DFT results

With r²SCAN, we obtain for PdBeS2 (P42/mmc) a cell volume per atom of 16.6 Å³ per atom. When BiYBa2O6 (Fm-3m) is measured, the volume is 15.73 Å³/atom (diffraction). Calculations on BiYBa2O6 (R-3) with r²SCAN yield a cell volume per atom of 15.9 Å³ per atom. With r²SCAN, we obtain for PaAsO (P4/nmm) a cell volume per atom of 17.2 Å³ per atom. With r²SCAN, we obtain for LuScRu2 (Fm-3m) a cell volume per atom of 17.3 Å³ per atom.